First-principles data

According to HSE06, BiSbS3 (#62) has a calculated E_gap of 1.7 eV.
According to r2SCAN+U, gamma-LiFeO2 has a calculated E_gap of 2.5 eV.
According to r2SCAN+rVV10, AlPO4 (I-4) has a calculated E_gap of 6.5 eV. As measured, AlPO4 (phase not stated) has an optical gap of 8.1 eV.
At the DD-r2SCANH with spin-orbit coupling level, InAlP2 (P-4m2) shows a calculated E_gap of 2.4 eV. In experiments on Al0.5In0.5P (alloy, F-43m), the smallest direct gap is 2.69 eV (film, 5 K).
At the an optimally tuned hybrid with spin-orbit coupling level, Sr2PO3N (#62) shows a calculated E_gap of 6.3 eV.
According to G0W0 with spin-orbit coupling, bismuth titanium oxide (Bi2TiO5) (#36) has a calculated E_gap of 3.9 eV.
According to r2SCAN+rVV10, BiCdO3 (R3) has a calculated E_gap of 1.2 eV.
At the r2SCAN level, SrIr2O6 (P-31m) shows a calculated E_gap of 0.3 eV.
At the HSE06 level, lithium tantalum oxide (Li3TaO4) (#13) shows a calculated E_gap of 6.2 eV. Experimentally, Li3TaO4 (alloy, Fm-3m) has a band gap of 4.65 eV.
At the HSE06 level, Cu2ZnSnTe3Se (#8) shows a calculated E_gap of 0.4 eV.
According to r2SCAN, Pd48AsP15 (Cm) has a calculated E_gap of 0.0 eV.
At the HSE06 level, Ca2TiO4 (I4/mmm) shows a calculated E_gap of 3.5 eV.
At the HSE06 level, copper magnesium indium telluride (CuMgInTe3) (#8) shows a calculated E_gap of 1.4 eV.
According to HSE06 with spin-orbit coupling, yttrium bismuth telluride (YBiTe3) (#160) has a calculated E_gap of 0.1 eV.
According to DD-r2SCANH with spin-orbit coupling, monoclinic AlNbO4 (C2/m) has a calculated E_gap of 6.4 eV.
At the HSE06 level, Sm3Au3Sb4 (I-43d) (remark: 4f levels left out) shows a calculated E_gap of 0.9 eV.